Computed values

We ran r²SCAN on rhombohedral C3 Nb1 Ta1 Ti2 (R3m, No. 160) (with the lattice vectors of TaNbW2C3) and found that its ⟨d_NN⟩ is 2.132 Å and its average Ti-site bond length (first coordination sphere) is 2.146 Å. We ran r²SCAN on tetragonal Ca2 N1 Sb1 Zn1 (P4/mmm, No. 123) and found that its a-axis lattice constant is 4.991 Å, its length of lattice vector c is 4.022 Å, its density is 4.662 g/cc and its ⟨d_NN⟩ is 2.444 Å. We ran r²SCAN on tetragonal Rh2CoSb and found that its mean density of states in a window of roughly ±0.2 eV centred on E_F is 0.307 states/eV per atom, its avg. Fermi velocity v_F is 6.403 10⁵ m/s, its electron spin polarization in an energy window around E_F is 5.52 % and its largest local magnetic moment (spin contribution) is 1.969 Bohr magnetons. In experiments on Rh2CoSb (I4/mmm), the ordered moment is 2.24 μB (tetragonal D022 Heusler, single crystal, for Co, 10 K, single-crystal neutron diffraction). We ran HSE06 on C15 ZrCo2 (uniaxially strained by +1.6% along [001], zero transverse strain) and found that its mean density of states in a window of roughly ±0.2 eV centred on E_F is 0.861 states/eV per atom. We ran HSE06 on trigonal Al1 As3 Ga7 N5 (P3m1, No. 156) (-3% isotropic strain within the (0001) plane) and found that its atomic volume is 14.4 Å3/atom. We ran rev-vdW-DF2 on rhombohedral C3 Nb2 Zr2 (R3m, No. 160) and found that its mean density of states in a window of roughly ±0.2 eV centred on E_F is 0.469 states/eV per atom. We ran HSE06 on orthorhombic C4 Nb1 Zr3 (Pmmm, No. 47) (with the lattice vectors of NbTi3C4) and found that its calculated band gap E_g is 0.00 eV. We ran PBEsol on Ti2MoAl3 (Cmmm) and found that its formation energy per atom is -0.35 eV per atom. We ran r2SCAN+D3(BJ) on hexagonal Ag1 K1 Se1 (P63/mmc, No. 194) (remark: doubtful: it includes the strain energy of another functional's geometry) and found that its formation energy per atom is -0.81 eV per atom. When trigonal O6 Sn2 Ti1 (P-31m, No. 162) (with the lattice vectors of ZrSn2O6) is calculated with LDA, the total (electronic + ionic) dielectric constant is 87.5. We ran PBEsol on Cd2Ge2PSbAs2 (C2) and found that its atomic volume is 25.6 Å3/atom. We ran PBEsol+DMFT on hexagonal As1 C1 Ti2 (P63/mmc, No. 194) and found that its highest long-lived on-site d-electron moment in the paramagnetic (PM) phase is 0.070 Bohr magnetons, its largest instantaneous d-shell magnetic moment is 1.559 Bohr magnetons and its QP mass enhancement is 1.091. When CuInSb (Fmmm) is calculated with PBEsol, the density is 8.232 g/cc, the ⟨d_NN⟩ is 2.794 Å, the a-axis lattice constant is 5.318 Å, the unit-cell parameter b is 9.256 Å, the length of lattice vector c is 9.840 Å and the ⟨d_NN⟩ (Cu site, 10-fold coordination) is 2.821 Å. We ran PBEsol+SOC on ZnMoN2 (P63mc) and found that its mean density of states in a window of roughly ±0.2 eV centred on E_F is 0.036 states/eV per atom. We ran MACE-MPA-0+D3(BJ) (machine-learned potential) on laitakarite (Bi4Se3) and found that its atomic volume is 30.1 Å3/atom. Experimentally, it has a volume of 30.08 Å³/atom (diffraction). We ran PBEsol on tetragonal As1 Cu1 In2 Se2 (I-4m2, No. 119) (remark: without LO-TO splitting) and found that its top zone-centre optical mode is 219 cm^-1. We ran rVV10 on 2H graphite (C) (sheared by +2.4% between the [11-20] and [0001] axes) and found that its total energy per atom referenced to zero strain is 0.072 meV per atom and its shear stress component is 0.111 GPa. We ran PET-OMAD-S (machine-learned potential) on hexagonal Se1 Ti1 (P63/mmc, No. 194) (-1% [0001] uniaxial strain) and found that its minimum optical phonon frequency ω_min at the Γ point (imaginary modes negative) is 178.9 cm^-1. We ran r2SCAN+D3(BJ) on Hf6TeSe3 (Amm2) (+1.5% biaxial strain in the (001) plane, other dimensions held) and found that its calculated band gap E_g is 0.00 eV. We ran SevenNet-l3i5 (machine-learned potential) on tetragonal Bi2 O1 Sr4 (I4mm, No. 107) and found that its atomic volume is 32.6 Å3/atom. When rhombohedral Ag2 Zn3 (R-3m, No. 166) is calculated with PBEsol, the mean density of states in a window of roughly ±0.2 eV centred on E_F is 0.211 states/eV per atom, the modulus of rigidity (Hill average) is 22.91 GPa, the Young's modulus (Voigt–Reuss–Hill average) is 64.31 GPa, the elastic constant C11 is 183.2 GPa, the elastic constant C12 is 88.97 GPa and the elastic constant C13 is 55.68 GPa. We ran r²SCAN on tetragonal Al2 Ge1 Zr1 (I4/mmm, No. 139) and found that its bulk modulus K is 114 GPa. When tetragonal C1 Ge2 Si1 (P-4m2, No. 115) (+2.25% [110] uniaxial strain) is calculated with MS2, the mean density of states in a window of roughly ±0.2 eV centred on E_F is 0.035 states/eV per atom. We ran r²SCAN on tetragonal ordered In2As0.5P0.5Bi (I-4, No. 82) (+1.5% isotropic strain within the (001) plane) and found that its strain component in the direction normal to (001) is -1.709 %.